{"formula": "NaBiO2", "sg": "R-3m", "xc": "DFT (r2SCAN)", "theoretical smallest direct gap [eV]": 1.928}
{"formula": "GaIn₂Se₃", "sg": "C2/m", "xc": "DFT (r2SCAN)", "hole mass (harmonic mean over directions) [m_e]": 0.279}
{"formula": "scandium orthotantalate", "sg": "Cmc2₁", "xc": "DFT-PBEsol", "remark": "doubtful", "electron effective mass [m_e]": 2.10}
{"formula": "GaSeTeTl", "sg": "P6̄m2", "xc": "PBE+D3(BJ)", "volume [Å³/atom]": 29.8}
{"formula": "C₂CaO₆Sr", "sg": "Pmc2₁", "experiment": "volume 12.24 Å³/atom (diffraction)", "xc": "DFT-PBE", "volume [Å³/atom]": 12.8}
{"formula": "CdS₃Zn₂", "sg": "P3m1", "case": "under uniaxial strain of -3.6% in the [11̄00] direction", "xc": "DFT (r2SCAN)", "volume [Å³/atom]": 21.1}
{"formula": "GeSSe", "case": "two-dimensional structure", "xc": "vdW-DF-C09", "remark": "doubtful", "ionization potential [eV]": 5.65}
{"formula": "AlAs₆In₇Sb₂", "sg": "Pm", "xc": "r²SCAN+D3(BJ)", "remark": "doubtful: it includes the strain energy of another functional's geometry", "formation energy [eV/atom]": -0.33}